Calculations on Zn3InAlO6 in R3m with r²SCAN yield a lattice thermal conductivity κ_a at 300 K from r2SCAN BTE calculations of 30.55 W/(m·K), a component of the lattice thermal conductivity tensor along b at 300 K (DFT-r2SCAN, BTE) of 30.55 W/(m·K), a lattice thermal conductivity along the c axis at 300 K (BTE, r2SCAN) of 15.01 W/(m·K), a thermal-conductivity-weighted median phonon mean free path at 300 K from r2SCAN BTE calculations of 129.1 nm, a r2SCAN-BTE orientationally averaged lattice thermal conductivity at 300 K in the isotopically pure limit of 26.54 W/(m·K) and a proportion of heat-carrying phonon scattering due to four-phonon interactions in an r2SCAN BTE calculation at 300 K of 7.4 %.
Calculations on AgZnGaS3 in Cm, no. 8 with r²SCAN+rVV10 yield a lattice thermal conductivity κ_a at 300 K from r2SCAN BTE calculations of 2.84 W/(m·K), a component of the lattice thermal conductivity tensor along b at 300 K (DFT-r2SCAN, BTE) of 3.63 W/(m·K), a lattice thermal conductivity along the c axis at 300 K (BTE, r2SCAN) of 2.70 W/(m·K), a thermal-conductivity-weighted median phonon mean free path at 300 K from r2SCAN BTE calculations of 58.1 nm, a r2SCAN-BTE orientationally averaged lattice thermal conductivity at 300 K in the isotopically pure limit of 3.09 W/(m·K) and a proportion of heat-carrying phonon scattering due to four-phonon interactions in an r2SCAN BTE calculation at 300 K of 27.1 %.
Calculations on Ag2BeSiSe4 in I-4 with r²SCAN+rVV10 yield a lattice thermal conductivity κ_a at 300 K from r2SCAN BTE calculations of 0.88 W/(m·K), a component of the lattice thermal conductivity tensor along b at 300 K (DFT-r2SCAN, BTE) of 0.88 W/(m·K), a lattice thermal conductivity along the c axis at 300 K (BTE, r2SCAN) of 0.59 W/(m·K), a thermal-conductivity-weighted median phonon mean free path at 300 K from r2SCAN BTE calculations of 4.5 nm, a r2SCAN-BTE orientationally averaged lattice thermal conductivity at 300 K in the isotopically pure limit of 0.79 W/(m·K) and a r2SCAN+rVV10 four-phonon scattering fraction for heat-carrying modes at 300 K of 29.6 %.
Calculations on wurtzite-kesterite Ag2ZnSiS4 with r²SCAN yield a lattice thermal conductivity κ_a at 300 K from r2SCAN BTE calculations of 0.65 W/(m·K), a component of the lattice thermal conductivity tensor along b at 300 K (DFT-r2SCAN, BTE) of 0.59 W/(m·K), a lattice thermal conductivity along the c axis at 300 K (BTE, r2SCAN) of 0.62 W/(m·K), a thermal-conductivity-weighted median phonon mean free path at 300 K from r2SCAN BTE calculations of 19.0 nm, a r2SCAN-BTE orientationally averaged lattice thermal conductivity at 300 K in the isotopically pure limit of 0.62 W/(m·K) and a proportion of heat-carrying phonon scattering due to four-phonon interactions in an r2SCAN BTE calculation at 300 K of 25.1 %.
With r²SCAN, we obtain for LiGaS2 in Pna21 a lattice thermal conductivity κ_a at 300 K from r2SCAN BTE calculations of 11.68 W/(m·K), a component of the lattice thermal conductivity tensor along b at 300 K (DFT-r2SCAN, BTE) of 10.71 W/(m·K), a lattice thermal conductivity along the c axis at 300 K (BTE, r2SCAN) of 13.49 W/(m·K), a thermal-conductivity-weighted median phonon mean free path at 300 K from r2SCAN BTE calculations of 99.6 nm, a r2SCAN-BTE orientationally averaged lattice thermal conductivity at 300 K in the isotopically pure limit of 12.23 W/(m·K) and a proportion of heat-carrying phonon scattering due to four-phonon interactions in an r2SCAN BTE calculation at 300 K of 10.6 %. In experiments on it, the thermal conductivity is 10.06 W/(m K) (along c, 296.6 K, laser flash).
With r²SCAN+D4, we obtain for PtSeS in P3m1, no. 156 a lattice thermal conductivity κ_a at 300 K from r2SCAN BTE calculations of 85.78 W/(m·K), a component of the lattice thermal conductivity tensor along b at 300 K (DFT-r2SCAN, BTE) of 85.78 W/(m·K), a lattice thermal conductivity along the c axis at 300 K (BTE, r2SCAN) of 3.47 W/(m·K), a proportion of heat-carrying phonon scattering due to four-phonon interactions in an r2SCAN BTE calculation at 300 K of 3.8 %, a thermal-conductivity-weighted median phonon mean free path at 300 K from r2SCAN BTE calculations of 156.2 nm and a r2SCAN-BTE orientationally averaged lattice thermal conductivity at 300 K in the isotopically pure limit of 61.23 W/(m·K).
With r²SCAN, we obtain for Zn2Al2S5 in P21 a lattice thermal conductivity κ_a at 300 K from r2SCAN BTE calculations of 8.44 W/(m·K), a component of the lattice thermal conductivity tensor along b at 300 K (DFT-r2SCAN, BTE) of 10.48 W/(m·K), a lattice thermal conductivity along the c axis at 300 K (BTE, r2SCAN) of 7.63 W/(m·K), a thermal-conductivity-weighted median phonon mean free path at 300 K from r2SCAN BTE calculations of 204.6 nm, a r2SCAN-BTE orientationally averaged lattice thermal conductivity at 300 K in the isotopically pure limit of 8.99 W/(m·K) and a proportion of heat-carrying phonon scattering due to four-phonon interactions in an r2SCAN BTE calculation at 300 K of 6.9 %.
With r²SCAN, we obtain for double perovskite Ca2ScNbO6 a lattice thermal conductivity κ_a at 300 K from r2SCAN BTE calculations of 5.00 W/(m·K), a component of the lattice thermal conductivity tensor along b at 300 K (DFT-r2SCAN, BTE) of 4.73 W/(m·K), a lattice thermal conductivity along the c axis at 300 K (BTE, r2SCAN) of 5.20 W/(m·K), a thermal-conductivity-weighted median phonon mean free path at 300 K from r2SCAN BTE calculations of 27.3 nm, a r2SCAN-BTE orientationally averaged lattice thermal conductivity at 300 K in the isotopically pure limit of 5.00 W/(m·K) and a proportion of heat-carrying phonon scattering due to four-phonon interactions in an r2SCAN BTE calculation at 300 K of 10.7 %.
With r²SCAN, we obtain for pyroxene-type BiGaO3 a lattice thermal conductivity κ_a at 300 K from r2SCAN BTE calculations of 4.01 W/(m·K), a component of the lattice thermal conductivity tensor along b at 300 K (DFT-r2SCAN, BTE) of 3.09 W/(m·K), a lattice thermal conductivity along the c axis at 300 K (BTE, r2SCAN) of 1.86 W/(m·K), a thermal-conductivity-weighted median phonon mean free path at 300 K from r2SCAN BTE calculations of 14.1 nm, a r2SCAN-BTE orientationally averaged lattice thermal conductivity at 300 K in the isotopically pure limit of 3.00 W/(m·K) and a proportion of heat-carrying phonon scattering due to four-phonon interactions in an r2SCAN BTE calculation at 300 K of 12.3 %.
Calculations on powellite (CaMoO4) with r²SCAN yield a lattice thermal conductivity κ_a at 300 K from r2SCAN BTE calculations of 3.58 W/(m·K), a component of the lattice thermal conductivity tensor along b at 300 K (DFT-r2SCAN, BTE) of 3.58 W/(m·K), a lattice thermal conductivity along the c axis at 300 K (BTE, r2SCAN) of 3.29 W/(m·K), a thermal-conductivity-weighted median phonon mean free path at 300 K from r2SCAN BTE calculations of 12.4 nm, a r2SCAN-BTE orientationally averaged lattice thermal conductivity at 300 K in the isotopically pure limit of 3.52 W/(m·K) and a proportion of heat-carrying phonon scattering due to four-phonon interactions in an r2SCAN BTE calculation at 300 K of 5.8 %. Experiment gives CaMoO4 (I41/a) a thermal conductivity of 3.95 W/(m K) (in the basal plane, 295 K, quoted from Flournoy and Brixner 1965) and a thermal conductivity of 3.82 W/(m K) (along c, 295 K, quoted from Flournoy and Brixner 1965).
With r²SCAN, we obtain for PbAl2O4 in Ama2, no. 40 a lattice thermal conductivity κ_a at 300 K from r2SCAN BTE calculations of 2.05 W/(m·K), a component of the lattice thermal conductivity tensor along b at 300 K (DFT-r2SCAN, BTE) of 2.75 W/(m·K), a lattice thermal conductivity along the c axis at 300 K (BTE, r2SCAN) of 1.83 W/(m·K), a thermal-conductivity-weighted median phonon mean free path at 300 K from r2SCAN BTE calculations of 2.4 nm, a r2SCAN-BTE orientationally averaged lattice thermal conductivity at 300 K in the isotopically pure limit of 2.21 W/(m·K) and a proportion of heat-carrying phonon scattering due to four-phonon interactions in an r2SCAN BTE calculation at 300 K of 22.1 %.
With r²SCAN+D4, we obtain for ordered GeSe0.875S0.125 in P-1, no. 2 a lattice thermal conductivity κ_a at 300 K from r2SCAN BTE calculations of 6.00 W/(m·K), a component of the lattice thermal conductivity tensor along b at 300 K (DFT-r2SCAN, BTE) of 5.97 W/(m·K), a lattice thermal conductivity along the c axis at 300 K (BTE, r2SCAN) of 2.07 W/(m·K), a proportion of heat-carrying phonon scattering due to four-phonon interactions in an r2SCAN BTE calculation at 300 K of 9.0 %, a thermal-conductivity-weighted median phonon mean free path at 300 K from r2SCAN BTE calculations of 38.1 nm and a r2SCAN-BTE orientationally averaged lattice thermal conductivity at 300 K in the isotopically pure limit of 4.05 W/(m·K).
With r²SCAN, we obtain for ZnBeSi2N4 in I-4, no. 82 a lattice thermal conductivity κ_a at 300 K from r2SCAN BTE calculations of 48.90 W/(m·K), a component of the lattice thermal conductivity tensor along b at 300 K (DFT-r2SCAN, BTE) of 48.90 W/(m·K), a lattice thermal conductivity along the c axis at 300 K (BTE, r2SCAN) of 61.41 W/(m·K), a thermal-conductivity-weighted median phonon mean free path at 300 K from r2SCAN BTE calculations of 232.1 nm, a r2SCAN-BTE orientationally averaged lattice thermal conductivity at 300 K in the isotopically pure limit of 58.37 W/(m·K) and a proportion of heat-carrying phonon scattering due to four-phonon interactions in an r2SCAN BTE calculation at 300 K of 2.1 %.
With r²SCAN, we obtain for CuZn2AlTe4 in I-42m a lattice thermal conductivity κ_a at 300 K from r2SCAN BTE calculations of 11.34 W/(m·K), a component of the lattice thermal conductivity tensor along b at 300 K (DFT-r2SCAN, BTE) of 11.34 W/(m·K), a lattice thermal conductivity along the c axis at 300 K (BTE, r2SCAN) of 11.22 W/(m·K), a thermal-conductivity-weighted median phonon mean free path at 300 K from r2SCAN BTE calculations of 204.9 nm, a r2SCAN-BTE orientationally averaged lattice thermal conductivity at 300 K in the isotopically pure limit of 11.59 W/(m·K) and a 4-phonon to total scattering rate ratio τ_4ph⁻¹/τ_tot⁻¹ for heat-carrying modes at 300 K (r2SCAN) of 15 %.
With r²SCAN, we obtain for K3Ca2BiO6 in C2/m, no. 12 a lattice thermal conductivity κ_a at 300 K from r2SCAN BTE calculations of 5.12 W/(m·K), a component of the lattice thermal conductivity tensor along b at 300 K (DFT-r2SCAN, BTE) of 4.43 W/(m·K), a lattice thermal conductivity along the c axis at 300 K (BTE, r2SCAN) of 4.14 W/(m·K), a thermal-conductivity-weighted median phonon mean free path at 300 K from r2SCAN BTE calculations of 34.9 nm, a r2SCAN-BTE orientationally averaged lattice thermal conductivity at 300 K in the isotopically pure limit of 4.53 W/(m·K) and a proportion of heat-carrying phonon scattering due to four-phonon interactions in an r2SCAN BTE calculation at 300 K of 8.1 %.
Calculations on stannite CuZn2InS4 in I-42m, no. 121 with r²SCAN yield a lattice thermal conductivity κ_a at 300 K from r2SCAN BTE calculations of 13.70 W/(m·K), a component of the lattice thermal conductivity tensor along b at 300 K (DFT-r2SCAN, BTE) of 13.70 W/(m·K), a lattice thermal conductivity along the c axis at 300 K (BTE, r2SCAN) of 13.58 W/(m·K), a thermal-conductivity-weighted median phonon mean free path at 300 K from r2SCAN BTE calculations of 239.9 nm, a r2SCAN-BTE orientationally averaged lattice thermal conductivity at 300 K in the isotopically pure limit of 13.85 W/(m·K) and a proportion of heat-carrying phonon scattering due to four-phonon interactions in an r2SCAN BTE calculation at 300 K of 17.0 %.
Calculations on Ga4SnSb2Te in I-42m, no. 121 with r²SCAN+rVV10 yield a lattice thermal conductivity κ_a at 300 K from r2SCAN BTE calculations of 14.89 W/(m·K), a component of the lattice thermal conductivity tensor along b at 300 K (DFT-r2SCAN, BTE) of 14.89 W/(m·K), a lattice thermal conductivity along the c axis at 300 K (BTE, r2SCAN) of 13.39 W/(m·K), a thermal-conductivity-weighted median phonon mean free path at 300 K from r2SCAN BTE calculations of 192.9 nm, a r2SCAN-BTE orientationally averaged lattice thermal conductivity at 300 K in the isotopically pure limit of 14.65 W/(m·K) and a proportion of heat-carrying phonon scattering due to four-phonon interactions in an r2SCAN BTE calculation at 300 K of 13.0 %.
Calculations on CuInSeS in I212121, no. 24 with r²SCAN+rVV10 yield a lattice thermal conductivity κ_a at 300 K from r2SCAN BTE calculations of 7.03 W/(m·K), a component of the lattice thermal conductivity tensor along b at 300 K (DFT-r2SCAN, BTE) of 6.86 W/(m·K), a lattice thermal conductivity along the c axis at 300 K (BTE, r2SCAN) of 6.46 W/(m·K), a thermal-conductivity-weighted median phonon mean free path at 300 K from r2SCAN BTE calculations of 199.5 nm, a r2SCAN-BTE orientationally averaged lattice thermal conductivity at 300 K in the isotopically pure limit of 6.83 W/(m·K) and a r2SCAN+rVV10 four-phonon scattering fraction for heat-carrying modes at 300 K of 18.7 %.
With r²SCAN, we obtain for ordered Cd0.5Zn0.5S in P-4m2, no. 115 a lattice thermal conductivity κ_a at 300 K from r2SCAN BTE calculations of 14.39 W/(m·K), a component of the lattice thermal conductivity tensor along b at 300 K (DFT-r2SCAN, BTE) of 14.39 W/(m·K), a lattice thermal conductivity along the c axis at 300 K (BTE, r2SCAN) of 13.32 W/(m·K), a thermal-conductivity-weighted median phonon mean free path at 300 K from r2SCAN BTE calculations of 168.6 nm, a r2SCAN-BTE orientationally averaged lattice thermal conductivity at 300 K in the isotopically pure limit of 14.95 W/(m·K) and a proportion of heat-carrying phonon scattering due to four-phonon interactions in an r2SCAN BTE calculation at 300 K of 22.8 %.
Calculations on Sn2SiSe6 in C2/c, no. 15 with r²SCAN+rVV10 yield a lattice thermal conductivity κ_a at 300 K from r2SCAN BTE calculations of 0.63 W/(m·K), a component of the lattice thermal conductivity tensor along b at 300 K (DFT-r2SCAN, BTE) of 0.38 W/(m·K), a lattice thermal conductivity along the c axis at 300 K (BTE, r2SCAN) of 0.38 W/(m·K), a thermal-conductivity-weighted median phonon mean free path at 300 K from r2SCAN BTE calculations of 6.2 nm, a r2SCAN-BTE orientationally averaged lattice thermal conductivity at 300 K in the isotopically pure limit of 0.47 W/(m·K) and a proportion of heat-carrying phonon scattering due to four-phonon interactions in an r2SCAN BTE calculation at 300 K of 33.7 %.
Calculations on RuAs4 in C2221, no. 20 with r²SCAN yield a lattice thermal conductivity κ_a at 300 K from r2SCAN BTE calculations of 13.74 W/(m·K), a component of the lattice thermal conductivity tensor along b at 300 K (DFT-r2SCAN, BTE) of 10.47 W/(m·K), a lattice thermal conductivity along the c axis at 300 K (BTE, r2SCAN) of 10.73 W/(m·K), a thermal-conductivity-weighted median phonon mean free path at 300 K from r2SCAN BTE calculations of 70.6 nm, a r2SCAN-BTE orientationally averaged lattice thermal conductivity at 300 K in the isotopically pure limit of 11.76 W/(m·K) and a proportion of heat-carrying phonon scattering due to four-phonon interactions in an r2SCAN BTE calculation at 300 K of 3.1 %.
Calculations on CuPt-ordered GaAs0.5P0.5 with r²SCAN+rVV10 yield a lattice thermal conductivity κ_a at 300 K from r2SCAN BTE calculations of 44.28 W/(m·K), a component of the lattice thermal conductivity tensor along b at 300 K (DFT-r2SCAN, BTE) of 44.28 W/(m·K), a lattice thermal conductivity along the c axis at 300 K (BTE, r2SCAN) of 40.50 W/(m·K), a thermal-conductivity-weighted median phonon mean free path at 300 K from r2SCAN BTE calculations of 361.5 nm, a r2SCAN-BTE orientationally averaged lattice thermal conductivity at 300 K in the isotopically pure limit of 44.22 W/(m·K) and a proportion of heat-carrying phonon scattering due to four-phonon interactions in an r2SCAN BTE calculation at 300 K of 8.0 %. As measured, GaAs0.5P0.5 (alloy, F-43m) has a thermal conductivity of 0.14 W/(cm K) (polycrystal, 273 K, Te-, Se- or Si-doped, n = 2-4e18 cm-3).
Calculations on CaZnSiO4·H2O in Cc with r²SCAN yield a lattice thermal conductivity κ_a at 300 K from r2SCAN BTE calculations of 4.68 W/(m·K), a component of the lattice thermal conductivity tensor along b at 300 K (DFT-r2SCAN, BTE) of 3.60 W/(m·K), a lattice thermal conductivity along the c axis at 300 K (BTE, r2SCAN) of 4.96 W/(m·K), a thermal-conductivity-weighted median phonon mean free path at 300 K from r2SCAN BTE calculations of 41.0 nm, a r2SCAN-BTE orientationally averaged lattice thermal conductivity at 300 K in the isotopically pure limit of 4.46 W/(m·K) and a proportion of heat-carrying phonon scattering due to four-phonon interactions in an r2SCAN BTE calculation at 300 K of 8.0 %.
Calculations on TeSe5 in C2, no. 5 with r²SCAN+rVV10 yield a lattice thermal conductivity κ_a at 300 K from r2SCAN BTE calculations of 0.82 W/(m·K), a component of the lattice thermal conductivity tensor along b at 300 K (DFT-r2SCAN, BTE) of 0.96 W/(m·K), a lattice thermal conductivity along the c axis at 300 K (BTE, r2SCAN) of 2.88 W/(m·K), a thermal-conductivity-weighted median phonon mean free path at 300 K from r2SCAN BTE calculations of 13.8 nm, a proportion of heat-carrying phonon scattering due to four-phonon interactions in an r2SCAN BTE calculation at 300 K of 9.3 % and a κ_L along the highest-κ direction at 300 K (r2SCAN, BTE) of 2.88 W/(m·K).